## HgCd2O3 (No. 12)
r2SCAN meta-GGA results
total magnetic moment per atom: 0.0 μB per atom

## Ce4Ni3Pt (No. 25), compare: mixture
PBEsol against the same mixture relaxed again results
E(compound) − E(competing-phase mixture) in PBEsol: 158 meV/atom

## CdZn4Se5 (I-4m2), neutral Se vacancy, Se-rich
r2SCAN meta-GGA results
formation enthalpy: 3.0 eV

## Ba2Ag2HfSe5 (No. 12)
an optimally tuned hybrid with spin-orbit coupling results
calculated bandgap: 1.2 eV

## Zr4InGe7 (No. 25), neutral Zr monovacancy, Zr-rich conditions
r2SCAN meta-GGA results
formation enthalpy: 2.0 eV

## MgCoNi (No. 63)
r2SCAN meta-GGA results
total magnetic moment per atom: 0.7 μB per atom

## Mg4Rh7Ge6 (No. 229)
r2SCAN meta-GGA results
formation energy per atom: -0.6 eV atom⁻¹

## beta-platinum(IV) oxide
HSE06 hybrid DFT results
calculated minimum direct band gap: 2.19 eV

## Mn6AlSi (No. 12), (31-2) facet
r2SCAN meta-GGA results
surface energy σ: 1.7 J m⁻²

## BiPd2Te2 (No. 194)
RPBE results
remark: on (0001)
Cdl (RPBE): 14.0 μF/cm²
potential of zero charge (RPBE): 0.01 V

## SrTi2Nb2O6 (No. 123)
r²SCANh results
formation energy per atom: -2.9 eV atom⁻¹

## Cu3AsTe4 (No. 121)
RPBE results
remark: relaxed again to a volume 9% larger than its try's
ΔE_CO* (RPBE): -0.59 eV

## Ga4GeSi3O14 (No. 1), ISPIN = 1
r2SCAN meta-GGA results
theoretical density: 4.39 g/cm3
atomization energy per atom: 5.51 eV atom⁻¹

## Ir2AsO6 (No. 12)
HSE06 hybrid DFT results
calculated bandgap: 0.0 eV

## La5As4Te (No. 71)
r²SCAN+rVV10 results
volume per atom: 30 Å³/atom

## Ba2Ta5O9 (No. 123)
r2SCAN meta-GGA results
G: 126 GPa
Young's modulus (Y): 315 GPa

## Cu2ZnGeTeSe3 (No. 1)
r²SCAN+rVV10 results
theoretical density: 5.74 g/cm3
E_compound − E_competing phases: 25 meV/atom
atomization energy per atom: 3.42 eV atom⁻¹

## Ga2V4O9 (No. 15)
r²SCAN+U results
calculated bandgap: 1.0 eV

## Y3AgN (No. 63)
r2SCAN meta-GGA results
remark: the magnetic order is undecided
total magnetic moment per atom: 0.3 μB per atom

## TlNbB2O6 (No. 33)
r2SCAN meta-GGA results
volume per atom: 14 Å³/atom
lab value: volume 13.69 Å³/atom (diffraction)

## Dy4Hg (No. 139)
r2SCAN meta-GGA results
remark: 4f moments left out
maximum on-site magnetic moment: 0.28 μ_B
magnetisation μ0M: 0.09 T
modulus of the electron spin polarization P(EF): 22 %

## PbY2O2 (I4/mmm)
r2SCAN meta-GGA results
compression modulus: 66 GPa

## CaO3 (Aea2), Na on Ca's site
the study of a defect (r²SCAN, against HSE06's band edges, with one trapped carrier's self-interaction removed) results
ΔHf of the defect at EF = E_VBM + Eg/2 in its most favorable growth limit: -1.06 eV
formation energy of the defect on its preferred site (Fermi level at midgap, most favourable chemical potentials): -1.06 eV

## HgAu2SnSeS3 (No. 8)
r²SCAN+rVV10 results
total magnetic moment per atom: 0.0 μB per atom

## CoPdSi (No. 62)
r2SCAN meta-GGA results
compression modulus: 201 GPa

## Nb4GaB (P4/mcc)
RPBE results
RPBE-calculated oxygen adsorption energy ΔE_O*: -2.179 eV

## C11b molybdenum disilicide
derived from r²SCAN, and from the RPA on the lowest face (on RPBE's orbitals, with r²SCAN's relaxation) results
shear modulus–atomic spacing product normalised to the RPA surface energy γ_RPA: 18.1

## AgCuHgGeS4 (No. 82)
r2SCAN meta-GGA results
theoretical density: 5.55 g/cm3
E_compound − E_competing phases: 6 meV/atom
atomization energy per atom: 3.20 eV atom⁻¹

## ZrS3 (zirconium trisulfide) (No. 11), neutral S monovacancy
HSE06+D3 results
change in net magnetic moment per vacancy: 0.00 μ_B

## La3InO6 (No. 36)
r2SCAN meta-GGA results
remark: without LO-TO splitting
top zone-centre optical mode: 583 cm⁻¹

## Li7NbO6 (No. 146)
r2SCAN meta-GGA results
compression modulus: 102 GPa

## CaCu2O4 (No. 88), (211) facet
the study of adsorption in HSE06+D4 (starting from r²SCAN's structures) results
adsorption energy E_ads of OH calculated using HSE06 with the D4 dispersion correction: -0.89 eV